DFT results

Formula  Symmetry  System  Method  Remark  Volume [Å^3/atom]  observed
Ba3 N1  Cmme, orthorhombic  -  MACE-MPA-0 (machine-learned potential)  doubtful: it relaxed to a cell whose proportions differ from the given one's by over 8%  45.0  -
Ag1 Pd1  Fd-3m, cubic  -  PET-MAD-S 1.6 (machine-learned potential)  -  16.0  -
ZrNbCAs  P-3m1  P-3m1 order with 15% unlike pairs  DFT (PBEsol)  -  14.9  -
Ga4 Li1 Mg1 Rh8 Zn2  I4/mmm, tetragonal  -  r2SCAN meta-GGA  -  13.4  -
Co2 N1  Pbcn, orthorhombic  -  HSE06 hybrid DFT  -  8.7  Co2 N1 (Pnnm): volume 9.52 Å³/atom (diffraction)
C9H9ClO3  P21  at 1.5 GPa  rVV10  -  9.1  C9H9ClO3 (P21) at ambient pressure: volume 10.29 Å³/atom (122 K, diffraction)
Al3 Co2  P-3m1, trigonal  (11-20) plane strained biaxially by -1%  r2SCAN meta-GGA  -  13.1  -
Cu1 La2 Ni1  Amm2, orthorhombic  -  DFT (PBEsol)  -  22.8  -
C4 Mo1 Nb1 Si2  P3m1, trigonal  P3m1 chemical order, 30% hetero-pairs  r2SCAN meta-GGA  -  11.9  -
Nb1 Ni2 V3  P4/mmm, tetragonal  -  DFT-LDA  -  12.5  -
ZrSiO4  I41/amd  -1% biaxial strain in the (110) plane  r2SCAN meta-GGA  -  10.9  unstrained ZrSiO4 (I41/amd): volume 10.94 Å³/atom (diffraction)
Al1 In2 N4 Y1  I4/mmm, tetragonal  -  r2SCAN meta-GGA  -  12.2  -
Li7 N24 Nb12  P-1, triclinic  -  HSE06 hybrid DFT  -  12.1  -
Br2 Ge1 I2 Rb2  I4/mmm, tetragonal  -  r2SCAN meta-GGA  -  39.6  -
Pt1 Si4  Ccce, orthorhombic  at a pressure of 5 GPa  PET-OMAD-S (machine-learned potential)  -  14.6  -
ZnAl₂O₄ spinel  Fd-3m, cubic  (111) plane strained biaxially by +2.4%  rigid-ion Morse (force field)  -  9.6  unstrained ZnAl2O4 (Fd-3m): volume 9.44 Å³/atom (diffraction)
Mg4CuPdGe2  P-6m2  -  BEEF-vdW  -  18.6  -
Pb5 Se3 Te4 Zn2  Imm2, orthorhombic  -  DFT (PBEsol)  -  28.3  -
Se1 Sn1  P-6m2, hexagonal  -  r2SCAN meta-GGA  -  27.4  Se1 Sn1 (Fm-3m): volume 27.27 Å³/atom (diffraction)
Al2 In1 N1 Sb2  Cm, monoclinic  -  r2SCAN meta-GGA  -  23.2  -
Ag2HgSiSe4  Pmn21  -  r2SCAN meta-GGA  -  25.8  -
In6AlAs6Sb  R3m  -  SOGGA  -  28.0  -
wurtzite HgS  P63mc  -  r2SCAN meta-GGA  -  26.2  HgS (F-43m): volume 25.05 Å³/atom (diffraction)
VRuCoPd  Pmmm  -  HSE06 hybrid DFT  -  12.6  -